Simulation summary

| Crystal | Space group | Method | Atomic volume [Å3/atom] | measured |
|---|---|---|---|---|
| C10H4Br2N4S4 | P21/c | r²SCAN+D3(BJ) | 15.0 | volume = 15.41 Å³/atom (296 K, diffraction) |